- XA-type Fe2CoSi: r2SCAN+rVV10 unit-cell edge length a 5.551 angstrom; vs experimental value: a = 5.64 Å (polycrystal, 295 K, powder X-ray diffraction)